Y7BiSe5 [Cmcm]; r2SCAN+rVV10; volume: 25.3 Å³/atom
AlMg$_{2}$BiO$_{6}$ [R3, No. 146]; r²SCAN; volume: 10.6 Å³/atom
KCo$_{4}$P$_{3}$O$_{12}$ [Pnnm, No. 58]; r2SCAN+U; volume: 12.3 Å³/atom
AlRh$_{4}$ [I4/m, No. 87]; r²SCAN; volume: 13.7 Å³/atom
CuPdSc [I4mm, No. 107]; r²SCAN; volume: 15.8 Å³/atom
Ag2Ni3F8 [C2/m]; r2SCAN+U; volume: 13.6 Å³/atom
Pu$_{3}$PaNa$_{3}$Se$_{8}$ [R-3m, No. 166]; r2SCAN+rVV10; volume: 28.0 Å³/atom
C$_{14}$H$_{12}$Br$_{4}$ [P-1, No. 2]; r2SCAN+rVV10; volume: 12.0 Å³/atom [experiment: volume = 12.28 Å³/atom (100 K, diffraction)]
Fe$_{9}$Mn$_{3}$C$_{4}$ [P1, No. 1]; r²SCAN; volume: 9.9 Å³/atom
Ag$_{2}$YLa$_{6}$ [C2/m, No. 12]; r²SCAN; volume: 32.7 Å³/atom
Zn$_{3}$Pt$_{4}$Zr [Pmma, No. 51]; r²SCAN; volume: 15.3 Å³/atom
RhNi$_{3}$Li$_{2}$O$_{8}$ [C2/m, No. 12]; r2SCAN+U; volume: 9.8 Å³/atom
ordered LaGa$_{0.5}$Al$_{1.5}$ [Pmm2, No. 25]; r²SCAN; volume: 25.2 Å³/atom
La$_{2}$Ge [P-62m, No. 189]; r²SCAN; volume: 30.8 Å³/atom
Ca$_{4}$Mg$_{4}$O$_{17}$P$_{4}$F$_{3}$ [C2, No. 5]; r²SCAN; volume: 11.5 Å³/atom
TiZr$_{2}$Sc$_{6}$ [P4$_{2}$/mnm, No. 136]; r²SCAN; volume: 23.6 Å³/atom